First-principles data

According to DFT-PBE, Li$_{5}$PS$_{4}$Cl$_{2}$ in Amm2, No. 38 has a volume of 19.0 Å³ per atom.
According to DFT-PBE, alpha-quartz silicon dioxide in P3$_{1}$21, No. 152 (biaxially strained by +1% in the (11$\bar{2}$0) plane) has an energy relative to the unstrained cell of 0.622 meV/atom and a mean in-plane stress, positive in tension of 1.032 GPa.
At the PET-OMAD-S (machine-learned potential) level, HfSn$_{3}$Se$_{8}$ in I$\bar{4}$2m, No. 121 (biaxially strained by -0.75% in the (001) plane) shows a volume of 24.7 Å³ per atom.
Experimentally, Sb (Pm-3m) at ambient pressure has a volume of 31.55 Å³/atom (diffraction). At the DFT (r2SCAN) level, Sb in Pm-3m (at 1.5 GPa) (remark: doubtful: the k-mesh, or the interpolation on it, may be too coarse) shows a volume of 28.8 Å³ per atom.
At the PET-OMat-S (machine-learned potential) level, In$_{2}$GaSb$_{3}$ in Imm2, No. 44 (ε = +3.6% along [100], all other strain components zero) shows a lowest optical phonon at the zone centre (negative if imaginary) of 41.99 cm⁻¹.
At the DFT-PBEsol level, LaYPt$_{4}$Ga$_{4}$ in P4mm, No. 99 (+2% (001) biaxial strain, out-of-plane dimension fixed) shows an energy relative to the unstrained cell of 12.45 meV/atom and a mean in-plane stress, positive in tension of 4.734 GPa.
At the PET-OMat-S (machine-learned potential) level, ordered Ge$_{0.5}$Si$_{0.5}$O$_{2}$ in P2$_{1}$, No. 4 (ε = +3% along [100], all other strain components zero) shows an energy relative to the unstrained cell of 2.335 meV/atom and a uniaxial stress, positive in tension of 1.632 GPa.
At the DFT-PBE level, LuGaAl2O6 in R3 shows a hole mass (harmonic mean over directions) of 3.247 m_e, a shear modulus (Hill average) of 84.22 GPa, a Young's modulus (Hill average) of 218.4 GPa, an elastic constant C11 of 336.8 GPa and an elastic constant C12 of 151.6 GPa.